compound; symmetry; system; experiment; method; remark; result
B2Na3NbO12Ta2; Amm2; -; -; DFT-r2SCAN; -; atomic volume 12.6 Å³ per atom
BaO6PbZr2; Pmm2; +1.5% biaxial strain in the (010) plane; -; PET-OMat-S+D3(BJ) (machine-learned potential); -; atomic volume 15.1 Å³ per atom
ordered Ge0.25Si0.75; P3m1; +1.5% biaxial strain in the (0001) plane; -; HSE06@PBE; -; calculated electronic band gap 0.94 eV
Ba3HfO9Ti2; P4/mmm; -1% uniaxial strain along [001]; -; DFT-PBE; -; "a 4.105 Å; unit-cell parameter c 12.06 Å; crystal density 6.781 g/cm^3; mean nearest-neighbor separation 2.176 Å; minimum first-shell distance around Hf 2.052 Å; longest Hf–neighbour distance in the first coordination sphere 2.112 Å"
ordered CoGe0.25Si0.75; P2_1; -; -; DFT-PBEsol; -; density of electronic states g(E) within roughly 0.4 eV on either side of the Fermi level 0.642 states/eV per atom
ilmenite-type zinc tin trioxide; -; +0.5% biaxial strain in the (0001) plane; unstrained ZnSnO3 (R-3): optical gap = 3.7 eV (at an unstated temperature, by optical absorption); DFT-PBEsol; -; calculated electronic band gap 1.34 eV
ditantalum pentoxide; Pmm2; +3% uniaxial strain along [010]; -; DFT-PBEsol; -; "orientationally averaged effective hole mass (harmonic average) 1.844 m_0; E_strain 7.155 meV atom⁻¹; uniaxial stress σ (positive in tension) 6.142 GPa"
As3CdCsO6; R3; -; -; GW (G₀W₀@PBE); -; calculated minimum vertical band gap 4.375 eV
dimolybdenum nitride; I4_1/amd; +3% biaxial strain in the (001) plane; -; DFT-PBE; -; "density of electronic states g(E) within roughly 0.2 eV on either side of the Fermi level 0.682 states/eV per atom; E_strain 30.02 meV atom⁻¹; mean in-plane stress σ∥ (positive = tensile) 13.04 GPa"
FeSe; P63/mmc; +0.75% uniaxial strain along [1-100]; "unstrained FeSe (NiAs type, P63/mmc): a = 3.62, c = 5.92 Å (298 K); unstrained FeSe (hexagonal, P63/mmc): density = 6.7 g/cm³ (298 K)"; DFT-PBEsol; -; "a 3.746 Å; unit-cell parameter c 4.898 Å; crystal density 7.564 g/cm^3; mean nearest-neighbor separation 2.463 Å; minimum first-shell distance around Fe 2.449 Å; longest Fe–neighbour distance in the first coordination sphere 2.488 Å"
ordered PbHf0.5Ti0.5O3; P4mm; -; -; DFT-PBEsol; -; "orientationally averaged effective hole mass (harmonic average) 0.524 m_0; GH 49.44 GPa; VRH Young's modulus 130.9 GPa; total energy with respect to the Amm2 structure -10.60 meV atom⁻¹"
MnP-type chromium(III) phosphide; -; +1.5% biaxial strain in the (001) plane; -; LDA (VWN); -; density of electronic states g(E) within roughly 0.2 eV on either side of the Fermi level 0.829 states/eV per atom
O6PbSrTi2; P4/mmm; at 20 GPa; -; WC; doubtful; average electron effective mass 0.57 m_0
SiGe; Imm2; -1.6% uniaxial strain along [100]; -; GFN1-xTB (tight binding); -; atomic volume 23.0 Å³ per atom
Co2LiS4; Fd-3m; -; -; DFT (LDA); -; atomic volume 14.7 Å³ per atom
Mo3TaW2; Pm; -0.75% uniaxial strain along [100]; -; DFT-PBEsol; -; "a 2.723 Å; cell parameter along the b axis 4.475 Å; unit-cell parameter c 7.763 Å; crystal density 14.69 g/cm^3; mean nearest-neighbor separation 2.707 Å; minimum first-shell distance around Mo 2.685 Å"
Ga3YN4; Cm; -; -; DFT-PBE; -; calculated electronic band gap 1.20 eV
O8S2TlV; P-1; -; -; DFT-r2SCAN; -; magnetic moment per atom 0.17 μB/atom
ordered Sn0.125Ge0.75Si0.125; Cm; -3% biaxial strain in the (001) plane; -; PET-OMAD-S (machine-learned potential); -; atomic volume 22.9 Å³ per atom
WHfTe4; -; sheet; -; DFT-PBE; -; formation enthalpy -0.29 eV/atom
BiGaO3; R3c; -0.75% biaxial strain in the (0001) plane; -; DFT-PBEsol; -; "orientationally averaged effective hole mass (harmonic average) 1.532 m_0; E_strain 1.667 meV atom⁻¹; mean in-plane stress σ∥ (positive = tensile) -2.652 GPa"
AlCoNiRe; P4mm; on the lattice of FeCoNiAl; -; DFT-PBEsol; -; "density of electronic states g(E) within roughly 0.2 eV on either side of the Fermi level 1.038 states/eV per atom; average Fermi velocity 2.444 10⁵ m/s; spin polarization near the Fermi level -3.44 %; largest on-site spin moment 0.312 Bohr magnetons"
ordered ZrTa0.5Nb0.5S2Se2; -; ultrathin sheet, +1.5% biaxial strain in its plane; -; DFT (LDA); doubtful; electron work function 5.45 eV
LaB6; Pm-3m; -; a = 4.145 Å, density = 4.76 g/cm³ (cubic, 298 K); DFT-PBEsol; -; "a 4.131 Å; crystal density 4.800 g/cm^3; mean nearest-neighbor separation 1.847 Å"
GePt6Si2; P-6; -; -; PET-OMat-S (machine-learned potential); without LO-TO splitting; top zone-centre optical mode 354 1/cm
ordered In0.5Ga0.5As0.5Sb0.5; Pmm2; -; -; DFT-PBE; -; Debye temperature from elastic constants 236.7 K
ordered MoS1.5Se0.5; P3m1; -; -; PBE+D3(BJ); -; atomic volume 17.8 Å³ per atom
ordered Cs0.5Li0.5PbCl3; P4/mmm; at 6 GPa; -; HSE06@PBE; -; calculated electronic band gap 2.50 eV
GeSi5; P3m1; -; -; DFT-r2SCAN; -; "GH 67.54 GPa; VRH Young's modulus 163.4 GPa; c11 192.2 GPa; c12 49.86 GPa; c13 39.79 GPa"
ordered PbZr0.5Hf0.5O3; R3m; -; -; RPBE; -; calculated minimum vertical band gap 3.179 eV
MgAgAs-type GePtTi; -; -; -; GLLB-SC; -; calculated electronic band gap 1.47 eV
AgCl6CuTc; R3; -; -; optB88-vdW; -; atomic volume 22.0 Å³ per atom